Benchmark for C12H4N4S3 (Pna21)

Volume. Calculations give 12.2 Å³/atom with r2SCAN+D3(BJ). In the lab it is 12.41 Å³/atom (173 K, diffraction).